Computed values

Q: What does MEAM (force field) give for Ni$_{2}$Fe$_{3}$ in Immm, orthorhombic (remark: without LO-TO splitting)?
A: The highest Γ-point phonon frequency is 269 cm⁻¹.

Q: What does GGA-PBEsol give for TiHf$_{2}$NbC$_{4}$ in C2/m, monoclinic (-1.6% biaxial strain in the (100) plane)?
A: The mean density of states in a window of roughly ±0.2 eV centred on E$_{F}$ is 0.227 states/eV per atom, the E$_{strain}$ is 10.78 meV per atom and the average in-plane normal stress (+ tensile, − compressive) is -9.757 GPa.

Task: estimate the GFN1-xTB (tight binding) result for SnSi9 in I-4m2 (-0.5% uniaxial strain along [001]).
Answer: theoretical E$_{g}$^dir 0.367 eV

Q: What does GGA-PBEsol give for Nb$_{2}$ZrMoO$_{8}$ in Pmm2, orthorhombic (+1.5% uniaxial strain along [010])?
A: The lattice constant a is 3.573 Å, the b lattice parameter is 3.485 Å, the c-axis lattice parameter is 9.939 Å, the theoretical density is 6.721 g/cm3, the mean NN distance is 2.083 Å and the shortest O–X distance (X in the first shell) is 2.045 Å.

Q: What does r2SCAN+D4 give for KBa$_{4}$Sb$_{3}$O in I4/mcm, tetragonal (-2.25% biaxial strain in the (010) plane, other dimensions held)?
A: The theoretical E$_{g}$^dir is 1.324 eV.

Q: What does PET-MAD-S 1.6 (machine-learned potential) give for NbP in I4$_{1}$md, tetragonal (+1.5% biaxial strain in the (100) plane)?
A: The E$_{strain}$ is 6.272 meV per atom and the average in-plane normal stress (+ tensile, − compressive) is 4.116 GPa.

Q: What does rVV10 give for CdSn$_{5}$S$_{6}$ in Pm, monoclinic (remark: doubtful)?
A: The effective mass of electrons is 0.34 m_e.

Q: What does GGA-PBEsol give for Ag$_{4}$In in Ccce, orthorhombic?
A: The theoretical energy gap is 0.0 eV.

Q: What does r²SCAN give for CdZnSe2 in P3m1?
A: The G$_{VRH}$ is 20.35 GPa, the VRH-averaged elastic modulus E is 54.51 GPa, the C$_{11}$ is 81.92 GPa, the C$_{12}$ is 43.73 GPa and the C$_{13}$ is 37.95 GPa.

Task: estimate the r²SCAN result for ordered In$_{0.25}$Ga$_{0.5}$Al$_{0.25}$P in R3m, rhombohedral.
Answer: lattice constant a 3.937 Å, c-axis lattice parameter 77.47 Å, theoretical density 3.882 g/cm3 and mean NN distance 2.389 Å

Q: What does r²SCAN give for CoPdGeSi in Pmn2$_{1}$, orthorhombic (on the lattice of CoNiGeSi)?
A: The theoretical energy gap is 0.0 eV.

Q: What does PW91 give for a 2D sheet of ordered NbMoS$_{2.5}$Se$_{1.5}$?
A: The mean density of states in a window of roughly ±0.2 eV centred on E$_{F}$ is 0.560 states/eV per atom.

In experiments on unstrained Cu (Fm-3m), the volume is 11.49 Å³/atom (180 K, diffraction).
Task: estimate the GFN1-xTB (tight binding) result for Cu in Fm$\bar{3}$m, cubic (-1% biaxial strain in the (001) plane).
Answer: atomic volume 14 Å3/atom

Q: What does GGA-PBE give for a sheet of Ti3SSe5 (on the lattice of Mo3SSe5)?
A: The conduction band minimum below the vacuum level is 5.5 eV.

Task: estimate the GGA-PBE result for a 2D sheet of GaSe (on the lattice of GaTe).
Answer: conduction band minimum below the vacuum level 4.7 eV

Task: estimate the DFT-LDA result for a 2D sheet of ordered GeS$_{1.5}$Se$_{0.5}$ (remark: doubtful).
Answer: IP 5.9 eV

Q: What does DFT-LDA give for Li2TaNbO6 in C2 (-0.75% biaxial strain in the (001) plane)?
A: The lattice constant a is 4.948 Å, the b lattice parameter is 9.442 Å, the c-axis lattice parameter is 4.936 Å, the theoretical density is 5.682 g/cm3, the mean NN distance is 1.964 Å and the shortest Nb–X distance (X in the first shell) is 1.936 Å.

Task: estimate the r²SCAN result for Ca$_{2}$YNbO$_{6}$ in Cc, monoclinic.
Answer: effective mass of electrons 3.08 m_e

Q: What does MACE-MPA-0+D3(BJ) (machine-learned potential) give for Ba$_{2}$YTaO$_{6}$ in P4/mmm, tetragonal?
A: The atomic volume is 15 Å3/atom.

Task: estimate the GGA-PBEsol result for hexagonal diamond Si in P6$_{3}$/mmc, hexagonal (-0.5% biaxial strain in the (10-10) plane).
Answer: lowest Γ-point phonon frequency excluding acoustic modes (imaginary reported as negative) 90.56 cm⁻¹

Q: What does GGA-PBEsol give for CdZnO2 in R3m?
A: The ΔE$_{f}$ is -1.2 eV atom⁻¹.

Q: What does GGA-PBEsol give for CuBiO2 in P4mm (at 2 GPa)?
A: The mean density of states in a window of roughly ±0.2 eV centred on E$_{F}$ is 0.176 states/eV per atom and the average electron speed at the Fermi level is 5.408 10⁵ m/s.

Task: estimate the MACE-MPA-0 (machine-learned potential) result for ordered Sn$_{0.625}$Ge$_{0.375}$ in P$\bar{4}$3m, cubic.
Answer: ΔE$_{f}$ 0.0 eV atom⁻¹

Q: What does DFT-LDA give for NbV in Pm$\bar{3}$m, cubic (remark: doubtful)?
A: The magnetization M is 0.0 μB per atom.

Q: What does GGA-PBEsol give for RhCo in R$\bar{3}$m, rhombohedral (at 4.5 GPa)?
A: The theoretical energy gap is 0.0 eV.

Q: What does r²SCAN give for LiBiO$_{3}$ in R$\bar{3}$c, rhombohedral (on the lattice of LiNbO3)?
A: The effective mass of electrons is 0.59 m_e.

Task: estimate the MACE-MPA-0 (machine-learned potential) result for Mg$_{2}$HfGeO$_{6}$ in R3, rhombohedral.
Answer: lowest Γ-point phonon frequency excluding acoustic modes (imaginary reported as negative) 176.2 cm⁻¹

Q: What does GGA-PBEsol give for Fe2CoPd in Cmmm?
A: The magnetization M is 1.9 μB per atom.

When unstrained BaZrO3 (cubic perovskite, Pm-3m) is measured, the highest zone-centre phonon is 520 cm⁻¹ (ceramic, IR spectroscopy).
Q: What does GGA-PBEsol give for BaZrO$_{3}$ in I4/mcm, tetragonal (-1.5% uniaxial strain along [001]) (remark: without LO-TO splitting)?
A: The highest Γ-point phonon frequency is 808 cm⁻¹.

Task: estimate the PBE+D3 result for Be$_{2}$Zn$_{3}$S$_{3}$Se$_{2}$ in R3m, rhombohedral.
Answer: orientationally averaged effective hole mass (harmonic average) 0.465 m_e

In the lab, BaTiO3 (P4mm) at ambient pressure shows a highest zone-centre phonon of 515 cm⁻¹ (single crystal, Raman).
Q: What does GGA-PBE give for tetragonal BaTiO3 in P4mm (at 5 GPa) (remark: without LO-TO splitting)?
A: The highest Γ-point phonon frequency is 524 cm⁻¹.

Q: What does MACE-MPA-0 (machine-learned potential) give for VZrSSe$_{3}$ in P3m1, trigonal (remark: doubtful: it includes the strain energy of another functional's geometry)?
A: The ΔE$_{f}$ is -1.0 eV atom⁻¹.